Crystal, Space group, System, Theory, Remark, Result, lab value
MgCaBa6, "I4/mmm, no. 139", "(100) surface plane, 12.7 Å thick", DFT-PBEsol, -, E_vac − E_F 2.50 eV, -
AuAgYMg, "I4/mmm, no. 139", -, MACE-MPA-0 (machine-learned potential), -, polycrystalline shear wave velocity 1.776 km s⁻¹; Debye temperature from elastic constants 214.1 K, -
Cu2C3S3, "P-1, no. 2", -, DFT-PBEsol, -, density of states within about 0.4 eV of the Fermi energy 0.217 states/eV per atom, -
Ni2YbP2, "Fmmm, no. 69", -, MS2, -, density of states within about 0.4 eV of the Fermi energy 0.488 states/eV per atom, -
ordered BeCd0.25Zn0.75Te2, "P3m1, no. 156", "Va_Te (q = 0) (site 6 of 8), 48-atom supercell, referenced to the pure elements", PBEsol+D3(BJ), doubtful: it includes the strain energy of another functional's geometry, formation enthalpy 1.88 eV, -
Zr3C2S, "P63/mmc, no. 194", "N_C, substitution level 1/16", r2SCAN+SOC, -, substitution energy -1.31 eV, -
gamma-copper(II) molybdate, -, "N_O (site 6 of 12), substitution level 1/24", evGW0@r2SCAN, doubtful, calculated largest E_g near the Fermi energy 1.385 eV, -
Ni2SiO4, Fd-3m, "F substituting for O, 1 in 16", r2SCAN+rVV10, -, cell spin magnetic moment 15 μB; maximum local spin moment 1.694 μB, -
ordered In0.125Al0.875P0.5As0.5, "Pm, no. 6", "Ge_P (site 2 of 4), substitution level 1/16", DFT-PBEsol, -, substitution energy 2.16 eV, -
AlGa2In3P4Sb2, "Cm, no. 8", -, DFT-HSE06, doubtful: it includes the strain energy of another functional's geometry, excess enthalpy over a mechanical mixture of Cm In5AlP4Sb2 and Cm Ga5AlP4Sb2 24.20 meV/atom, -
Sr2IrGa2, C2/m, -, DFT-HSE06, -, density of states within about 0.2 eV of the Fermi energy 0.495 states/eV per atom, -
VNbO5, "Pnma, no. 62", "H_O (site 3 of 4), substitution level 1/20", B3LYP, "doubtful: a hybrid seldom loses a moment, so this one has probably kept a false state from its start", calculated largest E_g near the Fermi energy 3.172 eV; calculated E_LUMO − E_HOMO 0.000 eV; cell spin magnetic moment 0.000 μB; maximum local spin moment 0.002 μB, -
β-SeO2, Pmc21, "Ir substituting for Se (site 2 of 2), 1 in 8", r2SCAN+rVV10, -, cell spin magnetic moment 1 μB; maximum local spin moment 0.361 μB, -
Y2GeCl2, -, "S substituting for Cl in a sheet, 1 in 14", DFT-HSE06, doubtful, E_vac − E_F 4.49 eV, -
BiSn2Sr2, -, "thin (110)-oriented layer, thickness ≈ 9 Å, indices referred to the ordered cell, Ge substituted for the outermost Sn", DFT-HSE06, doubtful, density of states within about 0.2 eV of the Fermi energy 0.558 states/eV per atom, -
Bi2SnIn2Ca, "Pmc21, no. 26", -, HISS, -, calculated band gap 0.00 eV, -
rhenium trioxide, "P6/mmm, no. 191", "(10-10) surface plane, 15.4 Å thick", DFT-r2SCAN, -, E_vac − E_F 6.72 eV, ReO3 (Pm-3m): work function = 6.75 eV (polycrystalline thin film)
TiNi3Zn2, P-3m1, -, DFT-HSE06, -, density of states within about 0.4 eV of the Fermi energy 0.509 states/eV per atom, -
ordered In0.5Ga0.5F3, "R-3, no. 148", "(11-20) surface plane, 7.8 Å thick", PET-MAD-S 1.6 (machine-learned potential), -, surface energy γ 0.84 J/m2, -
Co4CaP2, "P42/mnm, no. 136", "Va_P (q = 0), 28 atoms per supercell", r2SCAN+rVV10, "doubtful: the cells may be in different spin or electronic states, so their differences needn't come from the stated change", density of states within about 0.4 eV of the Fermi energy 0.810 states/eV per atom; cell spin magnetic moment 18.53 μB, -
ordered Y4Ge2.5Sn0.5, "I-4, no. 82", "As_Ge (site 1 of 2), substitution level 1/10", DFT-r2SCAN, -, a-axis lattice constant 8.936 Å; c-axis length 8.874 Å; mean dopant-site bond length (CN = 8) 3.087 Å; volumetric strain based on volume per atom -0.419 %, -
GaCo2AgF8, "Cmmm, no. 65", "Ga_Co (q = 0), 24 atoms per supercell", HSEsol, "not the ground state; doubtful: the moment doesn't fit the electron count, so bands are partly filled on this k-mesh", calculated largest E_g near the Fermi energy 1.295 eV; calculated E_LUMO − E_HOMO 0.000 eV; cell spin magnetic moment 8.249 μB; maximum local spin moment 2.785 μB, -
Zr6MgN, "P-1, no. 2", "Nb_Zr (14-fold site), substitution level 1/18", DFT-HSE06, -, density of states within about 0.4 eV of the Fermi energy 0.619 states/eV per atom, -
CrB-type ScSi, Cmcm, "Fe substituting for Sc, 1 in 14", DFT-HSE06, -, density of states within about 0.4 eV of the Fermi energy 0.378 states/eV per atom; near-E_F spin polarization -2.79 %; cell spin magnetic moment 3.252 μB; maximum local spin moment 3.358 μB, -
cadmium(II) chloride, "Fdd2, no. 43", -, optB86b-vdW, -, calculated band gap 3.27 eV, "CdCl2 (R-3m): band gap = 6.4 eV (single crystal, near-normal-incidence reflectance)"
GaZn2Sc, "P4/mmm, no. 123", "Ge_Ga, 12.5% Ge doping", HSE12s, -, density of states within about 0.4 eV of the Fermi energy 0.415 states/eV per atom, -
NiPt2Fe, "I-4m2, no. 119", "(100) surface plane, 7.4 Å thick", AM05, -, density of states within about 0.2 eV of the Fermi energy 1.140 states/eV per atom; near-E_F spin polarization -48.30 %; maximum local spin moment 3.211 μB, -
AuCa2O2Br, "R-3m, no. 166", "(11-20) surface plane, 3.8 Å thick", MGGAC, -, IP 4.68 eV, -
Mo2Ti2C3, "P-1, no. 2", -, DFT-HSE06, -, atomic volume 11.2 Å³/atom, -
IrNbTaTi, "F-43m, no. 216", "(110) surface plane, 6.7 Å thick", DFT-PBEsol, -, E_vac − E_F 4.52 eV, -
Pd3MgO6, "Cmmm, no. 65", "Au_Pd (6-fold site), substitution level 1/12", DFT-HSE06, doubtful: it includes the strain energy of another functional's geometry, substitution energy 2.53 eV, -
CsCl-type AuSc, -, "(110) surface plane, 19.0 Å thick", DFT-HSE06, doubtful: it includes the strain energy of another functional's geometry, surface energy γ 1.20 J/m2, -